Calculated properties

[PBEsol] Tl2PbMo2O8 [R-3m]: volume = 17.2 Å³ per atom
[RPA@r²SCAN] α-Li3N: formation energy per atom = -0.45 eV/atom; vs lab value: formation enthalpy = -164.93 kJ/mol (298 K, solution calorimetry)
[PBEsol] MnIr4CuGa2 [P4/mmm] (remark: not the ground state): volume = 13.3 Å³ per atom
[r²SCAN] PdAg2Se [Cmcm], -0.75% biaxial strain in the (001) plane: volume = 18.5 Å³ per atom
[SCAN+rVV10] post-perovskite MgGeO3, under 8 GPa: average electron effective mass = 0.32 m₀
[r²SCAN] Rb2SrF2I2 [I4/mmm], using the Rb2CaF2I2 cell parameters: calculated E_g = 4.66 eV
[HSE12s+SOC] Sc6Se5 [C2/m]: density of states within about 0.4 eV of the Fermi energy = 0.498 states/eV per atom
[PBEsol] Zn3Se2S [Pm]: hole effective mass (harmonic mean over directions) = 0.299 m₀
[optB88-vdW] CdGaBiTe [R3m]: density of states within about 0.2 eV of the Fermi energy = 0.057 states/eV per atom
[SevenNet-l3i5 (machine-learned potential)] Cd2Sc3AlO8 [R-3m]: wavenumber of the lowest-lying optical phonon at the Brillouin zone centre (negative if imaginary) = 115.1 cm-1
[rVV10] NbVB2 [P-1] (remark: doubtful: it includes the strain energy of another functional's geometry): formation energy per atom = -0.67 eV/atom
[r²SCAN] PuPd2Si2 [I4/mmm]: density of states within about 0.4 eV of the Fermi energy = 0.965 states/eV per atom, maximum spin magnetic moment on a single atom = 4.976 Bohr magnetons
[r²SCAN] Sn3Bi2Se3Te3 [C2/m], +1% (010) biaxial strain: cell parameter a = 13.99 Å, lattice constant b = 6.085 Å, lattice parameter c = 8.723 Å, ρ_calc = 6.618 g/cm3, average distance from each atom to its closest neighbor = 2.991 Å, minimum first-shell distance around Sn = 2.889 Å
[PBEsol] Mg2MnSe3 [Imm2], moments aligned ↑↑↓: maximum spin magnetic moment on a single atom = 4.207 Bohr magnetons, energy relative to the ferromagnetically initialized state = -50.75 meV per Mn atom
[PBEsol] IrSn2 [I4/mcm]: formation energy per atom = -0.27 eV/atom
[HSE06] NpGa6 [P4/mmm] (remark: doubtful: differences from other cells or methods may come from unequal k-meshes, smearings or other settings): maximum spin magnetic moment on a single atom = 4.964 Bohr magnetons
[r²SCAN] MgPt5Sn [P4/mmm]: formation energy per atom = -0.52 eV/atom
[LDA] TiSn3SSe7 [P3m1], under 4 GPa: volume = 21.3 Å³ per atom
[SevenNet-0+D3(BJ) (machine-learned potential)] ZnCdVN3 [Cm] (remark: without LO-TO splitting): ω_max(Γ) = 768 cm-1
[r²SCAN] AuIn2SnBi [P3m1]: cell parameter a = 4.543 Å, lattice parameter c = 7.665 Å, ρ_calc = 9.141 g/cm3, average distance from each atom to its closest neighbor = 2.875 Å
[r²SCAN+rVV10] Ni3AuS [Pm-3m] (remark: doubtful): density of states within about 0.2 eV of the Fermi energy = 0.568 states/eV per atom
[PBEsol] Nb6Pt7 [R-3m]: volume = 16.4 Å³ per atom
[r²SCAN] NbVO5 [Cc], +2% [010] uniaxial strain: cell parameter a = 12.30 Å, lattice constant b = 4.876 Å, lattice parameter c = 5.472 Å, ρ_calc = 4.683 g/cm3, average distance from each atom to its closest neighbor = 1.774 Å, minimum first-shell distance around O = 1.629 Å
[r²SCAN-L] WMn2Ge [P4/mmm], +1.5% (001) biaxial strain: reflectance at 589 nm = 63.19 %, optical constant n at 589 nm = 3.739, optical extinction coefficient at a wavelength of 589 nm = 4.263, optical constant n at 193 nm = 1.501, optical extinction coefficient at a wavelength of 193 nm = 2.765
[PET-OMAD-S (machine-learned potential)] ScHfP [P4/nmm]: wavenumber of the lowest-lying optical phonon at the Brillouin zone centre (negative if imaginary) = 131.9 cm-1
[rVV10] C9H8INO2S [P-1], under 6 GPa (remark: doubtful: the cell isn't fully relaxed): volume = 9.6 Å³ per atom; vs lab value: C9H8INO2S (P-1) at ambient pressure: volume = 12.69 Å³/atom (298 K, diffraction)
[PBEsol+DMFT] CsNaMnH6 [F-43m]: largest local d moment surviving at long times in the paramagnet = 3.260 Bohr magnetons, largest equal-time local magnetic moment of any d shell = 3.419 Bohr magnetons
[PET-OMat-S (machine-learned potential)] Pd2Ni2Al [I4/mmm]: second-order elastic constant C44 = 97.35 GPa, polycrystalline Poisson's ratio ν (Hill average) = 0.407
[r²SCAN] Fe4Si3Ge3 [C222], +0.75% uniaxial strain along [001]: energy relative to the unstrained structure = 0.507 meV atom⁻¹, applied uniaxial stress (σ > 0 for tension) = 1.800 GPa
[r²SCAN] Nb2GaC [R-3m]: bulk elastic modulus = 176 GPa
[LDA] Cu2MnSiS3Se [Cm]: maximum spin magnetic moment on a single atom = 4.285 Bohr magnetons
[mBJ] chalcopyrite ZnSiP2 [I-42d], +0.8% (001) biaxial strain: average electron effective mass = 0.40 m₀; vs lab value: unstrained ZnSiP2 (I-42d): electron mass = 0.4 m_e (single crystal)